Simulation summary

When ordered Si0.5Sn0.5 (space group P63mc) is calculated with DFT-LDA, the isotropic shear modulus μ (Hill approximation) is 40.25 GPa, the Hill-averaged Young's modulus is 100.2 GPa, the single-crystal elastic constant C11 is 125.7 GPa, the single-crystal elastic constant C12 is 40.84 GPa, the single-crystal elastic constant C13 is 28.21 GPa and the single-crystal elastic constant C33 is 144.5 GPa.
Experiment gives La2CuO4 (Cmce) a volume of 13.63 Å³/atom (diffraction). We ran optB88-vdW on T′-La2CuO4 and found that its atomic volume is 15 Å^3/atom.
We ran HSE06@PBE on Al3BN4 (space group P-43m) (+3.6% (001) biaxial strain) and found that its calculated direct band gap is 4.225 eV.
Measurements on Ge2Sb2Te5 (alloy, P-3m1) find an optical gap of 0.5 eV (optical absorption edge). When Ge2Sb2Te5 (space group P-1) (ordered, space group P-1, 50% unlike pairs) is calculated with HSE03, the calculated E_g is 0.4 eV.